Calculated properties

Task: estimate the r2SCAN meta-GGA result for Li3RhO4 in Cmmm.
Answer: highest spin moment of any atom 0.928 Bohr magnetons

Q: What does r2SCAN meta-GGA give for Cd1 Cr1 F6 In1 in P312, trigonal (lattice parameters set to MoCdInF6 values) (remark: doubtful: two programs disagree under PBEsol)?
A: The highest spin moment of any atom is 2.577 Bohr magnetons.

Task: estimate the r2SCAN meta-GGA result for Cd2 Cl1 I5 Mn1 in Cm, monoclinic (uniaxial strain ε = +1.5% along [100]).
Answer: highest spin moment of any atom 4.531 Bohr magnetons

Task: estimate the r2SCAN meta-GGA result for Cl5 Co1 Cs2 F1 in I4mm, tetragonal.
Answer: highest spin moment of any atom 0.867 Bohr magnetons

Task: estimate the DFT (PBEsol) result for LiOsF6 in R-3.
Answer: highest spin moment of any atom 1.585 Bohr magnetons

Q: What does mBEEF give for Co1 La2 Ni1 O6 in R-3, rhombohedral (sheared by +3.6% between the [11-20] and [1-100] axes)?
A: The highest spin moment of any atom is 1.493 Bohr magnetons.

Q: What does DFT-LDA give for CrAlS3 in Cmc21?
A: The highest spin moment of any atom is 2.695 Bohr magnetons and the orientationally averaged effective hole mass (harmonic average) is 1.564 m₀.

Q: What does HSE06 hybrid DFT give for C2 N2 Ni1 S1 Se1 in Cm, monoclinic (uniaxial strain ε = +1.5% along [010])?
A: The highest spin moment of any atom is 1.554 Bohr magnetons.

Task: estimate the HISS result for Mo2 S8 V1 W1 in P-6m2, hexagonal.
Answer: highest spin moment of any atom 1.146 Bohr magnetons

Q: What does mBJ give for Mg1 Ni1 O2 in Pmmm, orthorhombic?
A: The highest spin moment of any atom is 1.723 Bohr magnetons.

Q: What does HSE06 hybrid DFT give for hexagonal CsVCl3 (remark: not the ground state)?
A: The highest spin moment of any atom is 2.643 Bohr magnetons.
As measured, it has an ordered moment of 1.97 μB (for V, neutron diffraction).

Task: estimate the rMS-RPBEl result for F3 In1 V1 in Pm-3m, cubic.
Answer: highest spin moment of any atom 2.684 Bohr magnetons